Calculated properties

crystal	space group	system	experiment	theory	remark	calculated band gap Eg [eV]
1T-PtS2	-	-	band gap = 0.95 eV	DFT-HSE06	it relaxed far from the starting structure	2.3
zinc-blende CdS	-	-	band gap = 2.5 eV	revPBE+D3	-	1.3
La2O2(SO4)	C2/c	-	band gap = 5.3 eV (monoclinic)	rVV10	-	4.6
BaTm2ZnO5	Pnma	-	-	HSEsol	4f levels left out	4.7
monoclinic GeP	-	r2SCAN+rVV10 optimized structure	band gap = 0.9 eV	G0W0@r²SCAN, plus r²SCAN's shift by spin-orbit coupling	-	1.2
CsCdAuS2	Cmme	-	CsCdAuS2 (orthorhombic): band gap = 3.06 eV	vdW-DF-cx	-	2.1
antigorite m = 17 (Mg48Si34O85(OH)62)	-	-	-	DFT-HSE06	-	6.3
Os2Si3	Pbcn	-	band gap = 2.3 eV (Ru2Si3 type, orthorhombic, 300 K, direct)	B3LYP	-	1.8
Tl2SnS3	C2/m	r2SCAN+rVV10 optimized structure	band gap = 1.44 eV (indirect)	QSGW	-	2.2
K4Ge(P2S6)2	C2/c	-	K4Ge(P2S6)2 (monoclinic): band gap = 3.0 eV (single crystal)	r²SCAN0	-	4.3
ScCl3	R-3	-	-	B3LYP	it relaxed far from the starting structure	5.7
diamond cubic Si	-	-	band gap = 1.09 eV (cubic, 300 K)	DFT-PBEsol	-	0.5
K2CrO4	Pnma	-	-	revPBE+D3	-	3.0
HfGeO4	I41/a	-	-	HSE06, corrected for spin-orbit coupling	-	6.2
YbB6	Pm-3m	-	band gap = 0.32 eV (cubic hexaboride (CsCl-type arrangement), single crystal, 30 K, ARPES with K-dosing and non-parabolic dispersion fits)	HSE06+D3	-	0.0
trirutile CoTa2O6	-	-	band gap = 3.22 eV (trirutile, powder, UV-Vis diffuse reflectance)	HSE06, corrected for spin-orbit coupling	-	4.0